Computed values

Calculations on V3Al2O [P4132] with r2SCAN meta-GGA (remark: the magnetic order is undecided) yield a net magnetic moment μ of 0.00 μB/atom.

Calculations on Ba3Pd4As4 [C2/m] with r2SCAN meta-GGA yield a line resistivity at 8 nm linewidth and 300 K (square cross-section, r2SCAN with any spin-orbit coupling correction) of 85.1 μΩ-cm, a τ_Drude (300 K, r2SCAN, SOC-corrected where applicable) of 5.6 fs, a ρph(77 K) from Ziman's formula (r2SCAN, with any SOC correction) of 21.29 μΩ-cm, a r²SCAN intraband plasma frequency with spin-orbit coupling correction, if any of 2.95 eV, a (1/ρ)(dρ/dT) of the phonon-limited resistivity at room temperature in r2SCAN with any SOC correction of 0.343 % per K and a resistivity anisotropy ρ_max/ρ_min (r2SCAN, with any spin-orbit correction) of 2.22.

With r2SCAN+rVV10, we obtain for the (010) surface of AgMg2InSe4 [Pmn21] a surface energy γ of 0.52 J m-2.

Calculations on tetragonal Fe1 Ga5 Mn4 [P4/mmm] with r2SCAN+DMFT at 600 K with a fixed double counting yield a relative change in resistivity for a tenfold reduction in the assumed scattering rate of 4 %, a paramagnetic-state power factor at 600 K from dynamical mean-field theory of 0.0 μW/(cm K²) and a κel (DMFT, PM phase, T = 600 K) of 8.4 W m-1 K-1.

With HSE06 hybrid DFT, we obtain for orthorhombic Cd2 Mg1 S1 Se2 [Cmc21] a computed Eg^dir of 2.46 eV.

With r2SCAN meta-GGA, we obtain for La7Ni3 [P63mc] a line resistivity at 8 nm linewidth and 300 K (square cross-section, r2SCAN with any spin-orbit coupling correction) of 306.5 μΩ-cm, a τ_Drude (300 K, r2SCAN, SOC-corrected where applicable) of 4.0 fs, a ρph(77 K) from Ziman's formula (r2SCAN, with any SOC correction) of 88.33 μΩ-cm, a r²SCAN intraband plasma frequency with spin-orbit coupling correction, if any of 1.78 eV, a phonon-limited temperature coefficient of resistivity α (300 K) of 0.339 % per K and a resistivity anisotropy ρ_max/ρ_min (r2SCAN, with any spin-orbit correction) of 1.64.

Calculations on titanite-type CaAlSiO4F with HSE06 hybrid DFT yield a κph(300 K) along a from HSE06 Boltzmann transport calculations of 7.68 W m-1 K-1, a HSE06 phonon thermal conductivity in the b direction at room temperature from Boltzmann transport theory of 7.50 W m-1 K-1, a lattice part of the thermal conductivity parallel to c at room temperature (Boltzmann transport theory, HSE06 hybrid DFT) of 5.53 W m-1 K-1, a MFP below which phonons contribute 50% of κ_lat at room temperature (HSE06, BTE) of 17.1 nm, an average isotopically pure lattice thermal conductivity at room temperature (BTE, HSE06) of 7.30 W m-1 K-1 and a fraction of the scattering of heat-carrying phonons arising from four-phonon (4ph) processes in an HSE06 Boltzmann transport calculation at room temperature of 8.6 %.

Calculations on monoclinic Hf2 N3 Zr2 [C2/m] with the Boltzmann equation for a metal (on r2SCAN's electron-phonon coupling, with PBEsol's spin-orbit correction) yield an electron MFP at room temperature (r²SCAN, incl. SOC correction if any) of 5.0 nm, a phonon contribution to the electrical resistivity at room temperature of 33.37 μΩ-cm, a line resistivity at 8 nm linewidth and 300 K (square cross-section, r2SCAN with any spin-orbit coupling correction) of 38.2 μΩ-cm, a τ_Drude (300 K, r2SCAN, SOC-corrected where applicable) of 8.9 fs, a resistivity anisotropy ρ_max/ρ_min (r2SCAN, with any spin-orbit correction) of 1.62 and a r2SCAN electron-phonon resistivity at room temperature in the lowest-resistivity direction, including any SOC correction of 25.68 μΩ-cm.

With r2SCAN, harmonic, we obtain for thorium brannerite (ThTi2O6) (element: Th) a lowest zone-centre optical mode frequency calculated with r2SCAN (negative if imaginary) of 114 cm^-1, an ω_max(Γ) (r2SCAN, no LO-TO splitting) of 763 cm^-1, a lowest cell-doubling phonon frequency (r2SCAN, negative if imaginary) of 16 cm^-1, a frequency of the leading phonon instability in r²SCAN (negative, 0 if no mode is unstable) of 0 cm^-1, a maximum phonon wavenumber at the r2SCAN level of 815 cm^-1 and a mean vibrational frequency from the r²SCAN functional of 360 cm^-1. Measurements on it find a highest zone-centre phonon of 765 cm⁻¹ (brannerite (monoclinic), ceramic, Raman spectroscopy).

With r2SCAN meta-GGA, we obtain for the (01-18) rhombohedral Ni4 Sc3 Y1 surface [R-3m] (without spin polarization) an E_vac − EF of 3.39 eV.

Calculations on LaNi4Pt [Cmmm] with r2SCAN meta-GGA yield a max. atomic moment of 0.56 μB, a net magnetization of 0.23 T, a magnitude of the spin polarisation of the Fermi-level density of states of 54 % and a magnetic energy difference ΔE = E_other − EFM (lowest-energy other order) of 25 meV per magnetic atom.

Calculations on monoclinic Fe2 Ni5 Zr2 [C2/m] with r2SCAN+DMFT at 600 K with a fixed double counting yield a relative change in resistivity for a tenfold reduction in the assumed scattering rate of 30 % and a κel (DMFT, PM phase, T = 600 K) of 16.8 W m-1 K-1.

With r2SCAN with the gap of HSE06, with independent particles, we obtain for monoclinic Bi5 Na1 O18 Ta4 [Cm] a maximum refractive index over all polarization directions at a wavelength of 450 nm of 2.41.

With AMSET without the carriers' screening of phonons (r2SCAN's bands fitted to HSE06's, with spin-orbit coupling), we obtain for monoclinic As3 Mo2 O12 Sb1 [Pm] a μn at 900 K from AMSET of 1 cm²/(V s), an n-type PF_max at 900 K calculated with AMSET of 2.0 μW/(cm K²), a thermoelectric power from AMSET for 10¹⁹ electrons/cm³ at 900 K of -469 uV/K, a maximum figure of merit zT under electron doping at 900 K using an assumed lattice thermal conductivity of 0.17, an electron drift mobility along the second-best axis at T = 900 K from AMSET of 2 cm²/(V s) and an inverse electron lifetime due to polar phonons in the impurity-free crystal at 900 K of 614.7 per ps.

Calculations on the (1 0 3) tetragonal Ba1 Ge2 Zn2 surface [I4/mmm] with r2SCAN meta-GGA yield an E_vac − EF of 3.57 eV.

With Boltzmann equation in PET-MAD, on a structure that the potential relaxed and DFT didn't, we obtain for Ga2SiSe [I-42d] (temperature: 300, grain: 20) a mean LTC in 20 nm grains at room temperature from Boltzmann transport calculations using a machine-learned force field of 2.68 W m-1 K-1.